DFT results

[TM] AgITe in No. 12: hole effective mass mh* harmonically averaged over directions = 2.053 m_e
[vdW-DF-C09] Zr3S2Se3Te, sheet: electron affinity χ = 5.1 eV
[PET-OMat-S (machine-learned potential)] Ga3MnY2 in No. 194: bulk modulus B0 = 69 GPa
[DFT (PBEsol)] LaRhSi3 in I4mm: DOS within ~0.4 eV of EF = 0.341 states/eV per atom
[DFT (r2SCAN)] AgCoZr4(101) in No. 124, 6.2 Å thick film: work function φ = 3.4 eV
[HISS] Al3Au3S5Se in No. 8: aggregate shear-wave velocity VS = 2.300 km/s, elastic-constant Debye temperature TD = 284.1 K
[hybrid DFT (HSE06)] AlCa2Sr in No. 99: DOS within ~0.2 eV of EF = 0.622 states/eV per atom, mean Fermi speed = 4.983 10⁵ m/s
[mBEEF] Mg3AuAg2 in P4/mmm, (101) surface, 9.3 Å film: work function φ = 3.7 eV
[r2SCAN+rVV10+SOC] Ga3In4P3Sb4 in No. 1, Pb incorporated on the In sublattice (site 2 of 4), site fraction 1/8 (remark: doubtful: it includes the strain energy of another functional's geometry): substitution energy E_sub = 1.2 eV
[r2SCAN+D3(BJ)] Cu2MgS4Si in No. 31, Ir incorporated on the Mg sublattice, site fraction 1/4: total magnetic moment per cell = 1 μ_B, maximum site-projected spin moment = 0.510 μ_B
[DFT (r2SCAN)] Ag2Au2In in No. 160, neutral vacancy on the Au sublattice (next to 9 Au and 3 In), periodic cell with 35 atoms: DOS within ~0.4 eV of EF = 0.313 states/eV per atom
[DFT-LDA] GeRh2Zn in No. 123: DOS within ~0.2 eV of EF = 0.381 states/eV per atom, mean Fermi speed = 4.471 10⁵ m/s
[DFT (PBEsol)] Mn in P6/mmm: atomic volume = 10 A^3/atom [experimental value: Mn (I-43m): volume 12.21 Å³/atom (298 K, diffraction)]
[HISS] IS2SbSr(010) in No. 11, 7.9 Å thick film (remark: doubtful: it includes the strain energy of another functional's geometry): surface energy per unit area = 0.3 J/m²
[HISS] PbPo2Sn(11-20) in No. 166, 4.6 Å thick film: computed bandgap = 1.1 eV
[DFT-LDA] SSiU(100) in No. 129, 7.4 Å thick film: DOS within ~0.2 eV of EF = 1.944 states/eV per atom, DOS spin polarization near EF = 78.33 %, maximum site-projected spin moment = 1.720 μ_B
[DFT (r2SCAN)] AsCa2H in No. 129: electron effective mass m* = 0.58 m_e
[rMS-RPBEl] HfS6SnTa in No. 156, I incorporated on the S sublattice (site 3 of 6), site fraction 1/24 (remark: doubtful: it includes the strain energy of another functional's geometry): substitution energy E_sub = 1.0 eV
[DFT (PBEsol)] Ag2Ba2Ca3 in No. 12 (remark: without LO-TO splitting): highest optical phonon frequency at Γ = 163 1/cm
[DFT (PBEsol)] NpSe(110) in No. 225, 10.1 Å thick film: work function φ = 2.9 eV
[DFT (PBEsol)] MgFePO5 in P1, neutral Fe vacancy, 32-atom cell, from the pure elements: ΔEf = 3.2 eV
[HISS] Cu2GeS3 in Cmc21, (010) surface, 9.6 Å film: computed minimum direct band gap = 2.379 eV [experimental value: bulk Cu2GeS3 (Cc): band gap 1.65 eV (powder, 295 K, quantum-efficiency edge)]
[r2SCAN+D3(BJ)] Ga2In9Mg in No. 123, Tl incorporated on the Ga sublattice, site fraction 1/4: substitution energy E_sub = -0.1 eV
[hybrid DFT (HSE06)] LaMgPd4Sc2(11-20) in No. 166, 11.4 Å thick film: computed bandgap = 0.0 eV